| compound | symmetry | system | experiment | functional | result |
|---|---|---|---|---|---|
| RbBa2Ge2Cl | Cmmm | - | - | r2SCAN | crystal density 4.24 g cm⁻³; cohesive energy of the solid 3.50 eV/atom; electronic density of states at the Fermi level N(E_F) 0.098 per eV per atom |
| Ba3Si2O4Te3 | R3m, #160 | - | - | HSE06 | calculated direct band gap 2.82 eV |
| paraelectric LiTaO3 | - | - | LiTaO3 (rhombohedral, R3c): formation enthalpy -1416 kJ/mol (powder, 298 K, oxide melt solution calorimetry with thermochemical cycle) | r²SCAN+rVV10 | E_form -3.0 eV/atom |
| Mg2Rh5GaB2 | P4/mbm, #127 | - | - | r2SCAN | E_form -0.7 eV/atom |
| ZnSb2O4 | P42/mbc | - | - | HSE06 | calculated band-gap energy 3.6 eV |
| Na3MoO3F3 | R3, #146 | - | - | DD-r²SCANH with spin-orbit coupling | calculated band-gap energy 8.1 eV |
| LiMgHg5 | P4/mmm, #123 | wavelength: 250, thickness: 10 | - | PBEsol, from the optical spectrum | Drude plasma energy ħω_p 7.01 eV |
| HgTaO3 | C2/m, #12 | - | - | HSE06 | calculated direct band gap 3.84 eV; crystal density 7.95 g cm⁻³; energy above the lowest-energy combination of other phases 76 meV/atom |
| Mg5InGa | P4/mmm | wavelength: 250, thickness: 10 | - | PBEsol, from the optical spectrum | Drude plasma energy ħω_p 5.31 eV |
| Ba2NbO2F3 | I-4m2, #119 | wavelength: 633, thickness: 10 | - | r²SCAN+rVV10 | b* value 16; C* (CIE L*C*h) 16; integrated solar absorptance A_sol of an optically flat surface 70 %; light transmittance τ_v of a layer of thickness 10 nm under daylight illumination 78 %; spectral bandwidth of optical hyperbolicity 0.89 eV; reflectance contrast between polarisations at 633 nm 32 points |
| Sc2NiRh | Fm-3m, #225 | - | - | PBE | crystal density 6.34 g cm⁻³; energy above the lowest-energy combination of other phases 17 meV/atom; cohesive energy of the solid 5.42 eV/atom; electronic density of states at the Fermi level N(E_F) 0.64 per eV per atom |
| SrCuScSe3 | Cmcm, #63 | - | - | r2SCAN | average volume per atom 23 Å³/atom |